Computed values

ordered PbSe0.25Te0.75 (space group C2/m), neutral v(Se) defect, 48 atoms per supercell, pure elements as reference | r²SCAN | defect formation energy 2.60 eV
As2 B4 P1 Sb1 (space group Pmm2), neutral v(As) defect (site 1 of 2), 32-atom supercell | r²SCAN | mean outward relaxation of the nearest neighbours around the defect 0.160 Å | maximum host-atom displacement Δr_max 0.233 Å
2H-MoSe2 | rVV10 | calculated widest DOS gap near the Fermi level E_F 0.788 eV | calculated ε(lowest unoccupied) − ε(highest occupied) 0.788 eV [measured: band gap 1.08 eV (2H, 300 K, photocurrent spectroscopy)]
Nb1 Se8 Ti1 W2 (space group P-6m2), Sb(W) defect, substituted fraction x = 1/8 | OFR2 (remark: doubtful: it includes the strain energy of another functional's geometry) | ΔE_sub 3.82 eV
C2 Mo3 N3 Ta2 (space group P3m1), Nb(Mo) defect (site 1 of 3), substituted fraction x = 1/12 | MS-B86bl (remark: doubtful: it includes the strain energy of another functional's geometry) | ΔE_sub -1.20 eV
Pd3 Te10 Zr2 (space group P-1), neutral v(Zr) defect, 30-atom supercell | HSE06 | D(E) averaged from about 0.4 eV below to about 0.4 eV above E_F 0.339 states/eV per atom
Ag1 Al5 Ni4 (1 1 0) surface (space group P4/mmm), film thickness 8.1 Å | HSE03 (remark: doubtful: it includes the strain energy of another functional's geometry) | surface energy γ 1.53 J/m2
Ca5 Mg1 S6 (space group C2/m) | r2SCAN+D3(BJ) (remark: doubtful: it includes the strain energy of another functional's geometry) | E_f -2.39 eV per atom
Cu2Sb-type MnAlGe (space group P4/nmm), Ru substituting for Mn, 1 in 8 | r²SCAN | ΔE_sub -0.26 eV
LaB3O6 (space group C2/c), Al substituting for B (3-fold site), 1 in 12 | HISS (remark: doubtful: the cell isn't fully relaxed) | calculated widest DOS gap near the Fermi level E_F 8.250 eV | calculated ε(lowest unoccupied) − ε(highest occupied) 8.250 eV
C3 P2 Ti5 (space group R-3m), neutral v(Ti) defect (site 3 of 3), 40-atom supercell | HSE06 | D(E) averaged from about 0.4 eV below to about 0.4 eV above E_F 0.315 states/eV per atom
ordered Mg0.5Zn0.5O (space group Pmc21), neutral v(O) defect (site 1 of 2), 32 atoms per supercell, pure elements as reference | LDA (remark: doubtful: it includes the strain energy of another functional's geometry) | defect formation energy 5.57 eV
Ag1 Cu1 Mg4 (1 0 0) surface (space group I422), film thickness 16.2 Å | r2SCAN+rVV10 | D(E) averaged from about 0.2 eV below to about 0.2 eV above E_F 0.375 states/eV per atom
As2 Ga1 In5 P4 (space group Cm) | MACE-MPA-0 (machine-learned potential) | atomic volume 26.6 A^3/atom
Al5 Ir1 Rh4 (space group P4/mmm) | r2SCAN+SOC | D(E) averaged from about 0.4 eV below to about 0.4 eV above E_F 0.290 states/eV per atom
Ni7 Si3 (1 0 0) surface (space group C2/m), film thickness 17.9 Å | r²SCAN | D(E) averaged from about 0.2 eV below to about 0.2 eV above E_F 0.487 states/eV per atom
ZrIrCuAl (space group F-43m), (110) surface, 8.9 Å film | PBEsol | surface energy γ 1.76 J/m2
Al6 As11 Ga12 Sb6 Te1 (space group P31m) | r²SCAN | calculated ε(lowest unoccupied) − ε(highest occupied) 0.000 eV
ordered SnS1.25Te0.75 (space group Pm), neutral v(Sn) defect (site 2 of 4), 24 atoms per supercell, pure elements as reference | HSE06+D3(BJ) (remark: doubtful: it includes the strain energy of another functional's geometry) | defect formation energy 2.43 eV
Hf2 In1 Zn1 (space group P4/mmm) | HSE06 | D(E) averaged from about 0.2 eV below to about 0.2 eV above E_F 0.695 states/eV per atom
V2Al2B (space group Amm2) | PET-MAD-S 1.6 (machine-learned potential) | atomic volume 13.4 A^3/atom
Cd1 Mg1 Se3 Zn1 (space group P63mc) | HSE06 | a 4.193 Å | lattice parameter c 20.62 Å | theoretical density 4.644 g/cc | mean NN distance 2.538 Å | minimum atomic pair distance r_min 2.471 Å
K2 Se4 Tl1 V1 (space group I-42m) | PET-OMat-S (machine-learned potential) | E_f -0.89 eV per atom
Ir1 P1 Zr1 (1 0 0) surface (space group Pnma), film thickness 6.5 Å | r²SCAN | WF 4.54 eV